Calculated properties

PET-MAD-S 1.6 (machine-learned potential) gives Pd in Cmcm a volume of 14.9 Å³/atom. Experiment gives Pd (Fm-3m) a volume of 14.71 Å³/atom (diffraction).
DFT (PBEsol) predicts that GeNi3Si2 in P4mm has a volume of 12.5 Å³/atom.
DFT-LDA gives CsSnBr3 in R-3c a volume of 35.9 Å³/atom.
MACE-MPA-0+D3(BJ) (machine-learned potential) gives KLiCdO2 in C2/m a volume of 15.4 Å³/atom.
r²SCAN+D3(BJ)-ATM predicts that ZnGaAsS in R3m has a volume of 21.0 Å³/atom.
PET-OMat-S (machine-learned potential) gives MgCd5Pt4Au2 in I4/mmm a volume of 17.9 Å³/atom.
HSE06 hybrid DFT predicts that CaNiSe2 in Cmcm has a volume of 23.2 Å³/atom.
DFT-LDA predicts that Sc6As2PS3 in C2/m has a volume of 17.7 Å³/atom.
DFT-LDA gives L12 ZrAl3 (at 12 GPa) a volume of 15.1 Å³/atom. As measured, ZrAl3 (I4/mmm) at ambient pressure has a volume of 17.28 Å³/atom (diffraction).
r2SCAN meta-GGA gives Al4AsO3 in I4/mmm a volume of 13.5 Å³/atom.
r²SCAN+D3(BJ) gives TeAsI in P6_3mc a volume of 32.0 Å³/atom.
DFT-LDA gives Pd6HfSn in Fm-3m a volume of 15.2 Å³/atom.
PET-OMat-S+D3(BJ) (machine-learned potential) gives Rb2HgO2 in I4/mmm (-1% biaxial strain in the (110) plane) a volume of 24.4 Å³/atom. When unstrained Rb2HgO2 (I4/mmm) is measured, the volume is 24.20 Å³/atom (diffraction).
sX-LDA predicts that L12 Pt3In has a volume of 15.7 Å³/atom. Experimentally, it has a volume of 15.86 Å³/atom (diffraction).
DFT (PBEsol) gives Ge5Si in I-4m2 a volume of 22.3 Å³/atom.
GAM predicts that InGaScP3 in P6_3mc has a volume of 24.5 Å³/atom.
r²SCAN+rVV10 predicts that Fe4CoNiB4 in C2/m has a volume of 8.8 Å³/atom.
DFT (PBEsol) predicts that MgCd2S2Te in Imm2 has a volume of 26.9 Å³/atom.
PET-MAD-S 1.6 (machine-learned potential) predicts that FeSi in Pm-3m (+1% biaxial strain in the (001) plane) has a volume of 10.2 Å³/atom.
r2SCAN meta-GGA gives Zn4Sn2TeSe5 in C2/m a volume of 22.3 Å³/atom.
PET-OMAD-S+D3(BJ) (machine-learned potential) predicts that baddeleyite-type TaNO has a volume of 10.4 Å³/atom. Measurements on TaNO (P21/c) find a volume of 10.76 Å³/atom (diffraction).
r2SCAN meta-GGA gives H-LaBO3 in P21/m a volume of 12.8 Å³/atom. Measurements on LaBO3 (P21/m) find a volume of 12.86 Å³/atom (diffraction).
r²SCAN+SOC gives Zn2ScPd3 in P4/mmm a volume of 15.2 Å³/atom.
DFT-LDA gives Ag2B in P-3m1 a volume of 13.1 Å³/atom.